Simulation summary

formula & symmetry & case & method & result & expt. \\
\hline
Al$_2$AsO$_8$P & Cmmm, orthorhombic & - & HSE06 hybrid DFT & calculated smallest direct gap 4.135 eV & - \\
ordered Sn$_{0.5}$Ge$_{0.5}$Se$_2$ & C2/m, monoclinic & - & HSE06+D3(BJ) & calculated smallest direct gap 1.113 eV & - \\
InIrMgZr & F-43m, cubic & ε$_{biax}$ = +1.5% in the (001) plane & HLE17 & calculated smallest direct gap 0.981 eV & - \\
S$_2$Sb$_2$Se & R-3m, rhombohedral & ε$_{biax}$ = -0.75% in the (0001) plane & HSE06+D3 & calculated smallest direct gap 1.035 eV; mean in-plane stress σ$_∥$ (positive = tensile) -0.853 GPa & S2Sb2Se (alloy, Pnma): band gap = 1.42 eV (film, optical transmission) \\
ordered HfS$_{1.5}$Se$_{0.5}$ & P-3m1, trigonal & - & B3LYP & calculated smallest direct gap 2.063 eV & - \\
coesite (O$_2$Si) & - & - & DD-r2SCANH & calculated smallest direct gap 10.45 eV & O2Si (P42/mnm): optical gap = 8.75 eV (single crystal, 290 K, optical absorption threshold) \\
Se$_5$Sn$_2$ & C2/m, monoclinic & - & HSE06 hybrid DFT & calculated smallest direct gap 1.458 eV & - \\
LiMgO$_3$Tl & Imm2, orthorhombic & - & DSH & calculated smallest direct gap 3.408 eV & - \\